DFT results

Sr2F5 in R3m / DFT (r2SCAN) / shear modulus: 31 GPa / E: 80 GPa
CuAlSeS in Cc / r2SCAN+rVV10 / shear modulus: 34 GPa / E: 91 GPa
Dy2NiSi2 in C2/m / DFT (r2SCAN) / shear modulus: 68 GPa / E: 168 GPa
Zn3In2Te6 in C2 / r2SCAN+U / shear modulus: 19 GPa / E: 48 GPa
Sr4Cu3Mn2O4Se4 in Ibam / DFT (r2SCAN) / shear modulus: 50 GPa / E: 125 GPa
MgBe2Te3 in Imm2 / r2SCAN+rVV10 / shear modulus: 27 GPa / E: 70 GPa
angelellite (Fe4O3(AsO4)2) in P-1 / r2SCAN+U / shear modulus: 66 GPa / E: 169 GPa
LaNd3Ga4O12 in Pm / DFT (r2SCAN) / shear modulus: 90 GPa / E: 232 GPa
SrZn2O3 in Pmn2_1 / DFT (r2SCAN) / shear modulus: 39 GPa / E: 105 GPa
Mg2PN3 in Cmc21 / DFT (r2SCAN) / shear modulus: 94 GPa / E: 237 GPa
orthorhombic SrHfO3 in Pnma / DFT (r2SCAN) / shear modulus: 97 GPa / E: 243 GPa [lab value: shear modulus = 87.9 GPa (orthorhombic perovskite, ceramic, 298 K, 91% dense, ultrasonic pulse-echo), Young's modulus = 219.8 GPa (polycrystal)]
Ba5CrN5 in C2/m / r2SCAN+rVV10 / shear modulus: 18 GPa / E: 47 GPa